First-principles data

| Formula | Symmetry | Method | Remark | Bulk modulus B_0 [GPa] | experiment |
|---|---|---|---|---|---|
| Li2Zn2SbP | P-4m2 | PET-MAD-S 1.6 (machine-learned potential) | - | 53 | - |
| ScGe2NbO8 | I-4m2 | MACE-MPA-0+D3(BJ) (machine-learned potential) | - | 201 | - |
| ordered Hf0.75Zr0.25N | Pm-3m | GGA-PBE | - | 266 | - |
| FePtNi4 | P3m1 | SevenNet-0 (machine-learned potential) | - | 246 | - |
| Zr4CN3 | Pm-3m | GGA-PBE | - | 245 | - |
| Be3La2As4 | P-6m2 | GGA-PBEsol | - | 63 | - |
| cubic ScN | - | GGA-PBE | - | 199 | bulk modulus 221 GPa (powder, synchrotron XRD in a diamond anvil cell to 53.9 GPa) |
| V2NbWO8 | Imm2 | PET-OMat-S (machine-learned potential) | doubtful: it relaxed to a cell whose proportions differ from the given one's by over 8% | 201 | - |
| BaSrZrPbO6 | P42/mmc | MACE-MPA-0 (machine-learned potential) | - | 128 | - |
| NbZr2TiSi4 | Pm | PET-OMAD-S (machine-learned potential) | - | 148 | - |
| ordered In0.5Ga0.5S | P3m1 | PET-MAD-S 1.6+D3(BJ) (machine-learned potential) | - | 36 | - |
| Li4Cd2SiGeO8 | Pm | GGA-PBEsol | - | 83 | - |
| Sc2AlInN4 | Cmmm | SevenNet-l3i5 (machine-learned potential) | - | 199 | - |
| Sb2S2BrI | Pmn21 | PET-OMat-S+D3(BJ) (machine-learned potential) | - | 22 | - |
| RuNiSi2 | P21 | MACE-MPA-0+D3(BJ) (machine-learned potential) | - | 240 | - |
| AgCuCl2 | P3m1 | GGA-PBE | - | 36 | - |
| PtNi3GeSi | P3m1 | PET-OMat-S (machine-learned potential) | - | 150 | - |
| TaMo3S8 | Imm2 | GFN1-xTB (tight binding) | - | 56 | - |
| InGa2Al2As5 | R3m | PET-OMat-S (machine-learned potential) | - | 59 | - |
| Sn2SiGe3N8 | Pm | PET-OMat-S (machine-learned potential) | - | 110 | - |
| Pd2GeSi | Pmc21 | PET-OMat-S (machine-learned potential) | - | 133 | - |
| HfZr2Ti3N6 | C2/m | PET-OMAD-S (machine-learned potential) | - | 263 | - |
| cubic BaTiO3 | - | GGA-PBEsol | - | 180 | bulk modulus 200 GPa (cubic perovskite) |
| ordered Hf0.75Ti0.25C | R-3m | SevenNet-l3i5 (machine-learned potential) | - | 243 | - |